Formula, Symmetry, Case, experimental value, Functional, Volume [Å³/atom]
MgPb3Se2Te2, R3m, -3% biaxial strain in the (10-10) plane, -, DFT (PBEsol), 28.0
stannous telluride, "I4₁md, No. 109", -, SnTe (Fm-3m): volume = 31.45 Å³/atom (diffraction), SCAN+rVV10, 32.0
intermetallic CoPtNi₃Al₅, "I4mm, No. 107", -, -, DFT (PBEsol), 12.2
C8H6I4, P-1, at 3 GPa, -, DFT-LDA, 13.6
scandium vanadium tantalum oxide ScVTa₂O₈, "P2, No. 3", "biaxial ε_∥ = -3%, (001) plane", -, r2SCAN meta-GGA, 11.0
intermetallic Co₆PtNi₅, "Immm, No. 71", -, -, MACE-MPA-0 (machine-learned potential), 11.4
intermetallic Ti₈Pt, "I4/mmm, No. 139", -, -, r2SCAN meta-GGA, 16.6
cobalt platinum nickel nitride Co₂PtNiN, "P4/mmm, No. 123", at p = 10 GPa, -, DFT (PBEsol), 10.2
molybdenum(VI) sulfide, "Imma, No. 74", -, -, r2SCAN meta-GGA, 19.3
C6H5NO3, P21/m, at 4 GPa, "C6H5NO3 (P21/m) at ambient pressure: volume = 9.91 Å³/atom (125 K, diffraction)", r2SCAN+D3(BJ)-ATM, 8.2
Sn₆S₂PoTe₃, "C2/m, No. 12", +2.25% [010] uniaxial strain, -, SOGGA, 28.4
scandium cobalt aluminum germanide Sc₂CoAl₄Ge₂, "I4/mmm, No. 139", "biaxial ε_∥ = -1.2%, (100) plane", -, HSE06 hybrid DFT, 16.4
ordered ZrSi₀.₅Ge₀.₅, "Fm3̄m, No. 225", at p = 12 GPa, -, PET-MAD-S 1.6 (machine-learned potential), 16.8
strontium tin oxide Sr₄Sn₃O₁₀, "I4/mmm, No. 139", -, -, rigid-ion Morse (force field), 14.1
ordered RbTe₀.₅Se₀.₅S₂, "P1, No. 1", +2.4% [001] uniaxial strain, -, PET-OMat-S (machine-learned potential), 33.2
NaLa₂TlSe₃S, "Pm, No. 6", -, -, PET-MAD-S 1.6 (machine-learned potential), 30.0
Ti5Pb3, P63/mcm, -1.2% uniaxial strain along [0001], -, r2SCAN meta-GGA, 19.8
TaMoSi2, R-3m, -, -, r2SCAN meta-GGA, 16.2
trinickel tetraselenide, "Fd3̄m, No. 227", -, Ni3Se4 (C2/m): volume = 16.79 Å³/atom (diffraction), DFT (PBEsol), 17.0
BeCu3Te4, P-43m, -, -, HSE03+SOC, 24.5
zirconium(IV) oxide, "Pnma, No. 62", at p = 1.5 GPa, ZrO2 (P21/c) at ambient pressure: volume = 11.88 Å³/atom (diffraction), DFT (PBEsol), 20.7
CrPt4AuP, P4/mmm, -, -, PET-OMat-S (machine-learned potential), 15.7
KHSeO3, P-1, -, -, r2SCAN meta-GGA, 14.1
AlB2, P6/mmm, +2% uniaxial strain along [1-100], -, PET-OMat-S (machine-learned potential), 8.7
ordered In₀.₈Ga₀.₂Sb₀.₄As₀.₆, "Cm, No. 8", "biaxial ε_∥ = +0.5%, (100) plane", -, r2SCAN meta-GGA, 30.0
intermetallic CuZr, "Cm, No. 8", -, -, DFT (PBEsol), 16.9
La₂Cr₂CSi₂, "I4/mmm, No. 139", at p = 4 GPa, -, vdW-DF3-opt2, 17.1
PbSi₄C, "P3m1, No. 156", -, -, r2SCAN+rVV10, 18.5
Ba4CuAuBi2, P4/mmm, -, -, BEEF-vdW, 37.6
RbAlAsH, "P6₃mc, No. 186", -, -, revTPSS, 23.4
HgZn4Se2Te3, R3m, -, -, MACE-MPA-0+D3(BJ) (machine-learned potential), 27.5
stibnite diantimony trisulfide, "Pnma, No. 62", -, volume = 24.37 Å³/atom (diffraction), PET-OMat-S+D3(BJ) (machine-learned potential), 23.4